DFT results

[BEEF-vdW] NiAs-type SnPt, (11-20) biaxial strain, ε = +0.75%: atomic volume = 21 Å^3/atom [observed: unstrained SnPt (P63/mmc): volume = 19.91 Å³/atom (diffraction)]
[PET-OMat-S (machine-learned potential)] tetragonal Ag2BeGeS4 [I-4]: atomic volume = 20 Å^3/atom